DFT results

GeBiSbSe4 in I-4m2
functional: PBEsol
a-axis length: 5.713 angstrom
c lattice constant: 11.17 angstrom
volumetric mass density: 6.551 g cm⁻³
mean distance to the closest neighbouring atom: 2.810 angstrom
shortest bond length from Ge to its first coordination sphere: 2.755 angstrom
maximum first-shell Ge–neighbour separation r_max: 2.859 angstrom

rutile-type CoF2
functional: PBEsol
a-axis length: 4.622 angstrom
c lattice constant: 3.195 angstrom
volumetric mass density: 4.717 g cm⁻³
mean distance to the closest neighbouring atom: 1.984 angstrom
experiment: a = 4.695, c = 3.177 Å (diffraction), density 4.43 g/cm³

FeCl2 in R-3m
functional: rev-vdW-DF2
a-axis length: 3.473 angstrom
c lattice constant: 17.58 angstrom
volumetric mass density: 3.439 g cm⁻³
mean distance to the closest neighbouring atom: 2.450 angstrom
experiment: a = 3.593, c = 17.58 Å (lawrencite, rhombohedral), density 3.212 g/cm³ (lawrencite, X-ray)

HfZrW3Ti3Si8 in Pmm2, -1.2% biaxial strain in the (001) plane
functional: PBE
a-axis length: 3.099 angstrom
lattice parameter b: 7.978 angstrom
c lattice constant: 10.08 angstrom
volumetric mass density: 7.923 g cm⁻³
mean distance to the closest neighbouring atom: 2.606 angstrom
shortest bond length from Zr to its first coordination sphere: 2.735 angstrom

Ga3AlO6 in R3
functional: r2SCAN
a-axis length: 4.929 angstrom
c lattice constant: 13.32 angstrom
volumetric mass density: 5.902 g cm⁻³
mean distance to the closest neighbouring atom: 1.901 angstrom
shortest bond length from Ga to its first coordination sphere: 1.917 angstrom
maximum first-shell Ga–neighbour separation r_max: 2.089 angstrom

PtCoNi2Si4 in Pm, -0.8% uniaxial strain along [010]
functional: PBEsol
a-axis length: 5.219 angstrom
lattice parameter b: 3.331 angstrom
c lattice constant: 5.738 angstrom
volumetric mass density: 8.051 g cm⁻³
mean distance to the closest neighbouring atom: 2.287 angstrom
shortest bond length from Si to its first coordination sphere: 2.226 angstrom

β-Ag2Te in P21/c
functional: r2SCAN
a-axis length: 7.995 angstrom
lattice parameter b: 4.499 angstrom
c lattice constant: 9.052 angstrom
volumetric mass density: 8.246 g cm⁻³
mean distance to the closest neighbouring atom: 2.864 angstrom
conventional unit-cell parameter β: 121.9 degrees
experiment: a = 8.162, b = 4.467, c = 8.973 Å (monoclinic beta phase, P21/c setting, on the paper's own axes), density 8.5 g/cm³ (hessite)

TaWS4, nanosheet
functional: PBEsol
a-axis length: 3.232 angstrom
lattice parameter b: 5.614 angstrom
mean distance to the closest neighbouring atom: 2.416 angstrom
distance between the outermost atomic planes: 3.126 angstrom

3R-MoSSe
functional: PBE+D3(BJ)
a-axis length: 3.216 angstrom
c lattice constant: 18.43 angstrom
volumetric mass density: 6.246 g cm⁻³
mean distance to the closest neighbouring atom: 2.444 angstrom

In6GeS in P-6m2, at 2 GPa
functional: PBE
a-axis length: 4.827 angstrom
c lattice constant: 11.83 angstrom
volumetric mass density: 5.520 g cm⁻³
mean distance to the closest neighbouring atom: 2.716 angstrom
shortest bond length from Ge to its first coordination sphere: 2.740 angstrom
maximum first-shell Ge–neighbour separation r_max: 2.787 angstrom

K2SeO in P63mc, +1.6% uniaxial strain along [0001]
functional: LDA
a-axis length: 4.626 angstrom
c lattice constant: 9.923 angstrom
volumetric mass density: 3.127 g cm⁻³
mean distance to the closest neighbouring atom: 2.356 angstrom
shortest bond length from K to its first coordination sphere: 2.713 angstrom
maximum first-shell K–neighbour separation r_max: 3.576 angstrom

RuFeAl2 in P4/mmm
functional: PBE
a-axis length: 2.957 angstrom
c lattice constant: 5.883 angstrom
volumetric mass density: 6.810 g cm⁻³
mean distance to the closest neighbouring atom: 2.545 angstrom
shortest bond length from Fe to its first coordination sphere: 2.533 angstrom
maximum first-shell Fe–neighbour separation r_max: 2.533 angstrom